| compound | symmetry | system | measured | method | remark | result |
|---|---|---|---|---|---|---|
| K2SeBr6 | Fm-3m | -2% uniaxial strain along [110] | - | DFT-LDA | doubtful | harmonic mean of the directional hole effective masses 0.784 m_0 |
| Ga4TeSeS2 | #156 | - | - | GW (G₀W₀@PBEsol) | - | calculated energy band gap 1.1 eV |
| Sr3ZnO4 | #221 | - | - | MACE-MPA-0+D3(BJ) (machine-learned potential) | without LO-TO splitting | top zone-centre optical mode 354 cm-1 |
| Ba8P4OH2 | #139 | - | - | revPBE+D3(BJ) | - | average electron effective mass 0.21 m_0 |
| W2GeSi3 | #10 | - | - | SCAN | - | mean density of states in a window of roughly ±0.4 eV centred on EF 0.117 states/eV per atom |
| Ga3NPAs | #44 | - | - | PBEsol+D3(BJ) | - | Debye temperature from elastic wave velocities 402.9 K |
| SnGeO4 | P21/c | +1% biaxial strain in the (001) plane, other dimensions held | - | HSE06@PBE | - | calculated Eg^dir 2.619 eV |
| SnSi7C8 | P3m1 | +1.2% biaxial strain in the (0001) plane | - | r2SCAN meta-GGA | - | calculated energy band gap 1.3 eV |
| SnSi3 | #115 | +3% biaxial strain in the (001) plane | - | DFT-LDA | - | average volume per atom 23 Å^3/atom |
| H2FeO2 | - | atomically thin sheet, +0.5% biaxial strain in its plane | - | MACE-MPA-0 (machine-learned potential) | without LO-TO splitting | top zone-centre optical mode 3793 cm-1 |
| Ta3NbC4 | #12 | +3% biaxial strain in the (001) plane, other dimensions held | - | r2SCAN meta-GGA | - | ⟨dNN⟩ 2.244 Å; shortest bond length from Ta to its first coordination sphere 2.237 Å; distance from Ta to its farthest first-shell neighbor 2.295 Å |
| Fe3CoPdNi7 | #25 | - | - | PET-OMat-S (machine-learned potential) | - | average volume per atom 11 Å^3/atom |
| ZrTiO4 | #65 | - | ZrTiO4 (alloy, Pbcn): band gap = 3.65 eV (diffuse reflectance at room temperature) | GW (G₀W₀@PBEsol) | - | calculated energy band gap 3.6 eV |
| AgZn | #166 | - | AgZn (Pm-3m): volume = 15.72 Å³/atom (diffraction) | MACE-MPA-0 (machine-learned potential) | - | average volume per atom 16 Å^3/atom |
| GaSe | - | atomically thin sheet, +1% uniaxial strain along a shortest lattice vector | - | DFT-LDA | doubtful | harmonic mean of the directional hole effective masses 3.036 m_0 |
| HfGe2SiO8 | #47 | - | - | DFT (PBE) | - | lowest ω_opt(Γ) (< 0 if imaginary) 71.47 cm-1 |
| K2ZrWO6 | #123 | -1.6% biaxial strain in the (100) plane | - | DFT (PBEsol) | - | average volume per atom 13 Å^3/atom |
| Li3Ge | #225 | - | - | PET-MAD-S 1.6 (machine-learned potential) | - | G_Hill 23.35 GPa; Young's modulus (Voigt–Reuss–Hill average) 56.65 GPa; elastic stiffness coefficient c11 44.69 GPa; elastic stiffness coefficient c12 27.03 GPa; elastic stiffness coefficient c44 43.70 GPa; νH 0.213 |
| As2RuFeO6 | R3m | - | - | vdW-DF-C09 | - | mean density of states in a window of roughly ±0.2 eV centred on EF 0.634 states/eV per atom; spin polarization ratio near the Fermi energy -18.62 %; highest spin moment of any atom 3.660 μ_B |
| Fe3Ga3N4Cl4 | Imm2 | +2.4% biaxial strain in the (001) plane | - | DFT (PBE) | - | mean density of states in a window of roughly ±0.4 eV centred on EF 0.423 states/eV per atom; spin polarization ratio near the Fermi energy -16.42 %; highest spin moment of any atom 3.312 μ_B |
| BiGaTe3 | - | atomically thin sheet | - | DFT-LDA | doubtful: the gap is so narrow that the bands may be crossed or inverted | calculated energy band gap 0.1 eV |
| 1T-SnSe2 | - | +2% uniaxial strain along [1-100] | unstrained SnSe2 (P-3m1): volume = 25.64 Å³/atom (diffraction) | PET-MAD-S 1.6+D3(BJ) (machine-learned potential) | - | average volume per atom 26 Å^3/atom |
| SrZnSi2O6 | #15 | - | - | SevenNet-0 (machine-learned potential) | - | B0 97 GPa |
| ZnGeN2 | #156 | +1.5% biaxial strain in the (0001) plane | unstrained ZnGeN2 (Pna21): volume = 11.40 Å³/atom (diffraction) | DFT (PBEsol) | - | average volume per atom 12 Å^3/atom |
| Sn2VSe6 | - | atomically thin sheet | - | DFT-LDA | - | vacuum work function 5.8 eV |
| NaBiSe2 | #160 | - | - | MACE-MPA-0 (machine-learned potential) | - | E_f -0.6 eV/atom |
| ZrSi2O6 | #5 | - | - | DFT (PBEsol) | - | average volume per atom 16 Å^3/atom |
| MgZn3O4 | Cm | +4.5% biaxial strain in the (001) plane | - | DFT (PBEsol) | - | average electron effective mass 0.18 m_0 |
| NiAl | #59 | - | NiAl (Pm-3m): volume = 11.96 Å³/atom (diffraction) | PET-OMat-S (machine-learned potential) | - | average volume per atom 13 Å^3/atom |
| Ta3NbCN3 | #8 | at 3 GPa | - | r2SCAN meta-GGA | - | length of lattice vector a 13.16 Å; lattice constant b 3.183 Å; unit-cell edge length c 5.496 Å; ρ 10.94 g/cm^3; ⟨dNN⟩ 2.003 Å; shortest bond length from N to its first coordination sphere 1.984 Å |
| 4H-SiC | - | - | SiC (R3m): volume = 10.33 Å³/atom (diffraction) | r2SCAN+D4 | - | average volume per atom 10 Å^3/atom |
| CdZnGa4O8 | #216 | - | - | MACE-MPA-0 (machine-learned potential) | - | polycrystalline longitudinal elastic wave velocity vl 6.245 km/s; polycrystalline transverse sound velocity 3.139 km/s; Debye temperature from elastic wave velocities 466.3 K |